First-principles data

L12 Pt₃Ag was studied in DFT-PBEsol, where its atomic volume equals 15.3 Å³ per atom. In the lab, it shows a volume of 14.83 Å³/atom (diffraction).
Within HSE12s, Ca2ScAg3 in P4/mmm is found to have an atomic volume of 24.2 Å³ per atom.
Within mBEEF, Ba₂CoAgC in P4/mmm (at 1.5 GPa) is found to have an atomic volume of 24.4 Å³ per atom.
Within DFT-PBEsol, Nb₂WMo in P4/mmm is found to have an atomic volume of 16.4 Å³ per atom.